Computed values

lanthanum silver oxysulfide (100) surface (P4/nmm), d_slab = 4.1 Å by r2SCAN meta-GGA => computed Eg 1.73 eV
ZrTiO2 (P321) by WC => computed Eg 0.00 eV
Ge2SSe (Pmc21), 2D slab, layer count 4 by rev-vdW-DF2 => computed Eg 0.78 eV [experiment: bulk Ge2SSe (alloy, Pnma): band gap = 1.28 eV (optical absorption)]
IrCoAl2, (110) surface slab, thickness ≈ 8 Å by GGA-PBEsol => computed Eg 0.00 eV
InAlS3 (11-20) surface (R3c), d_slab = 12.7 Å by HSE06+D3(BJ) => computed Eg 2.45 eV
PdNiAg2 (Pmmm) by GGA-PBE => computed Eg 0.00 eV
Be2Zn (C2/c) by GGA-PBEsol => computed Eg 0.00 eV
Cd3MgZn2O6 (10-10) surface (P31m), d_slab = 5.1 Å by HSE06@PBE => computed Eg 2.79 eV
MgZnO2, (110) surface slab, ~8 Å thick ({100} of the parent cubic lattice), outermost Zn replaced by Fe by GGA-PBE => computed Eg 0.00 eV
TiNb2TaO8 (Pm) by GGA-PBEsol => computed Eg 0.00 eV
CdHgS2 (11-20) surface (P3m1), d_slab = 4.2 Å by GGA-PBEsol => computed Eg 1.85 eV
LiAg (001) surface (I41/amd), d_slab = 4.5 Å by GGA-PBE => computed Eg 0.00 eV
lutetium fluoride (11-20) surface (P-3m1), d_slab = 7.7 Å by DFT-LDA => computed Eg 6.17 eV
In6Al (100) surface (C2/m), d_slab = 11.7 Å by rev-vdW-DF2 => computed Eg 0.00 eV
wurtzite cadmium selenide (10-10) surface, d_slab = 14.9 Å by HSE06@PBE => computed Eg 1.83 eV [experiment: bulk CdSe (α, P63mc): band gap = 1.74 eV (298 K)]
Al2AsBi (11-20) surface (R3m), d_slab = 4.2 Å by HSE06 hybrid DFT => computed Eg 2.14 eV
GeSb2Se4 (R3m), 2D slab, 1 layer thick by HSEsol => computed Eg 0.26 eV
NiCu2Al4 (R3m) by r2SCAN+rVV10 => computed Eg 0.00 eV
HfSn3S8 (P-3m1), 2D slab, 1 layer thick by HSE06@PBE => computed Eg 1.85 eV
TiSnS4 (110) surface (Imma), d_slab = 7.6 Å by HSE06 hybrid DFT => computed Eg 1.40 eV
L12 Pt3Mn (111) surface (Pm-3m), d_slab = 9.1 Å by r2SCAN meta-GGA => computed Eg 0.00 eV
Mg2H2O3 (P-3m1) by revTPSS => computed Eg 4.39 eV
α-quartz germanium dioxide (P3121) by r2SCAN meta-GGA => computed Eg 3.85 eV [experiment: band gap = 6.6 eV (hexagonal, quartz type)]
BiSbBr6, 2D slab by GGA-PBEsol => computed Eg 2.53 eV
Ba4HF3Cl4 (I-42m) by PBE+D3(BJ) => computed Eg 4.34 eV
rock-salt calcium oxide (110) surface, d_slab = 8.6 Å by HSE06@PBE => computed Eg 3.43 eV [experiment: bulk CaO (Fm-3m): band gap = 6.9 eV (direct, optical)]
CoPdNi, (11-20) surface slab, thickness ≈ 8 Å by PW91 => computed Eg 0.00 eV
cubic RbBH4 (F-43m), (001) surface, 13.9 Å film by HSE06 hybrid DFT => computed Eg 6.73 eV
Zn2AsBr (R3m) by HSE06 hybrid DFT => computed Eg 0.28 eV
hexagonal sodium phosphide (0001) surface (P63/mmc), d_slab = 17.7 Å by PBE+D3(BJ) => computed Eg 0.45 eV
HT-lithium cobalt oxide (11-20) surface, d_slab = 4.2 Å by optB86b-vdW => computed Eg 0.00 eV
ZnSnAsP (Cc) by r2SCAN meta-GGA => computed Eg 0.76 eV